Computed values

* L10 TiRh: r²SCAN formation enthalpy -0.8 eV atom⁻¹ [lab value: TiRh (phase not stated): formation enthalpy -143 kJ/mol (calorimetry at 1400 K, high-temperature mixing calorimetry)]
* rhombohedral Hf4TlInPbB2N (#160): r²SCAN formation enthalpy -0.8 eV atom⁻¹
* rhombohedral Li3Mg2Ni2 (#166): r²SCAN formation enthalpy 0.0 eV atom⁻¹
* Zr16TlPbC8Te6 (Amm2): r²SCAN formation enthalpy -0.9 eV atom⁻¹
* cubic TaVSiO7 (#198): r²SCAN formation enthalpy -2.9 eV atom⁻¹
* tetragonal W2Si (#129): r²SCAN formation enthalpy -0.1 eV atom⁻¹
* Tl2Zr4Te5 (P63/mmc), no spin: r2SCAN+rVV10 formation enthalpy -0.8 eV atom⁻¹
* InTe (R3m): r²SCAN formation enthalpy -0.5 eV atom⁻¹ [lab value: InTe (I4/mcm): formation enthalpy -71.2 kJ/mol, or -0.369 eV/atom (298.15 K, direct synthesis in a calorimetric bomb)]